Compound; Space group; Case; Functional; Remark; Ionization energy [eV]; expt.
tin(IV) oxide (SnO2); -; slab model of the (100) surface, ≈7-Å-thick layer; PBEsol; -; 7.8; -
rhombohedral Ni2TiBaSb2; R3m, #160; (11-20)-oriented surface, film thickness 6.4 Å; PBEsol; -; 3.6; -
monoclinic Sn2GeSSe5; Cm, #8; free-standing 2D crystal, 3-layer stack; r2SCAN; doubtful; 6.3; -
rhombohedral ordered Mg0.75Zn0.25O; R-3m, #166; (11-20)-oriented surface, film thickness 7.5 Å; LDA; -; 4.9; -
orthorhombic ReMoS2Te2; Imm2, #44; (110)-oriented surface, film thickness 10.0 Å; PBEsol; -; 4.7; -
SnSiO4; Cmmm; (010) surface, 6.4 Å film; PBE0@PBE; -; 9.2; -
trigonal PbSbAsO6; P312, #149; (11-20)-oriented surface, film thickness 5.2 Å; HSE06@PBE; -; 8.0; -
monoclinic aluminium trichloride (AlCl3); C2/m, #12; free-standing 2D crystal, number of layers: 1; LDA; -; 7.7; -
orthorhombic germanium(II) sulfide; Pnma, #62; free-standing 2D crystal, 4-layer stack; LDA+SOC; -; 5.1; GeS (orthorhombic (GeS-type, Pnma)): ionisation energy 5.7 eV (photoemission)
monoclinic CdSn2SeTe2; P2_1/m, #11; (010)-oriented surface, film thickness 8.8 Å; PBE; -; 4.8; -
monoclinic ordered Hf0.5Zr0.5Se2; P2_1/m, #11; free-standing 2D crystal, 2-layer stack; PBE; -; 5.6; -
rhombohedral BiSbSe3; R3m, #160; free-standing 2D crystal, number of layers: 1; revPBE+D3(BJ); doubtful; 5.5; -
Si5C; I-4m2; (100) surface, 5.4 Å film, hydrogen-capped; PBEsol; -; 4.1; -
Sn2HfSSe5; -; free-standing 2D crystal; HSE06; -; 6.4; -
K2NiF4-type dibarium stannate; -; (001)-oriented surface, film thickness 19.9 Å; HSE06@PBE; -; 5.0; -
HgGeSe2; Pmn21; (100) surface, 5.9 Å film; PBE; -; 5.4; -